{"formula": "rhombohedral NaZn3V4O12", "sg": "R-3, #148", "xc": "r²SCAN+U", "B0 [GPa]": 215}
{"formula": "orthorhombic V4AlSn", "sg": "Cmmm, #65", "xc": "LDA", "B0 [GPa]": 171}
{"formula": "tetragonal ordered Mg0.5Hg0.5Te", "sg": "I-42d, #122", "xc": "r²SCAN+rVV10", "B0 [GPa]": 41}
{"formula": "SrAs2S4", "sg": "P1", "xc": "r²SCAN+rVV10", "B0 [GPa]": 25}
{"formula": "orthorhombic Zr2TiN2", "sg": "Immm, #71", "xc": "r²SCAN", "B0 [GPa]": 195}
{"formula": "orthorhombic Hf5In", "sg": "Cmmm, #65", "xc": "r²SCAN", "B0 [GPa]": 106}
{"formula": "trigonal La4Si2I3", "sg": "P-3m1, #164", "xc": "r²SCAN+rVV10", "B0 [GPa]": 30}
{"formula": "monoclinic Ba2TiOF6", "sg": "Cc, #9", "xc": "r²SCAN", "B0 [GPa]": 62}
{"formula": "hexagonal AuHg", "sg": "P63/mmc, #194", "xc": "r²SCAN", "B0 [GPa]": 77}
{"formula": "hexagonal TaZn2", "sg": "P63/mmc, #194", "xc": "r²SCAN", "B0 [GPa]": 168}
{"formula": "MgP4", "sg": "P21/c", "xc": "r²SCAN", "B0 [GPa]": 64}
{"formula": "BiFe(BO3)2", "sg": "R-3", "xc": "r²SCAN+U", "B0 [GPa]": 159}
{"formula": "monoclinic Cd3I2", "sg": "C2/m, #12", "xc": "r²SCAN+D4", "B0 [GPa]": 20}
{"formula": "tetragonal CaSmAlO4", "sg": "I4mm, #107", "xc": "r²SCAN", "B0 [GPa]": 179}
{"formula": "monoclinic Bi4O5I2", "sg": "P21/c, #14", "xc": "r²SCAN+rVV10", "B0 [GPa]": 31}
{"formula": "orthorhombic BiTa3O9", "sg": "Pnma, #62", "xc": "r²SCAN+rVV10", "B0 [GPa]": 168}
{"formula": "trigonal Mg3SeS2", "sg": "P-3m1, #164", "xc": "r²SCAN+rVV10", "B0 [GPa]": 77}
{"formula": "monoclinic FeCo6", "sg": "C2/m, #12", "xc": "r²SCAN", "B0 [GPa]": 204}
{"formula": "tetragonal ScMgMo", "sg": "P4/nmm, #129", "xc": "r²SCAN", "B0 [GPa]": 74}
{"formula": "monoclinic K3GdI6", "sg": "P21/c, #14", "xc": "r²SCAN", "B0 [GPa]": 11}
{"formula": "triclinic SbAs2S4", "sg": "P1, #1", "xc": "r²SCAN+rVV10", "B0 [GPa]": 15}
{"formula": "benitoite-type BaTiSi3O9", "experimental value": "bulk modulus 117.9 GPa (benitoite, low-pressure hexagonal, single crystal, single-crystal X-ray diffraction compression)", "xc": "r²SCAN+rVV10", "B0 [GPa]": 124}
{"formula": "Sr2AuSb", "sg": "Fm-3m", "xc": "r²SCAN+rVV10", "B0 [GPa]": 43}
{"formula": "monoclinic Ba2Cd2Bi3", "sg": "C2/m, #12", "xc": "r²SCAN+rVV10", "B0 [GPa]": 35}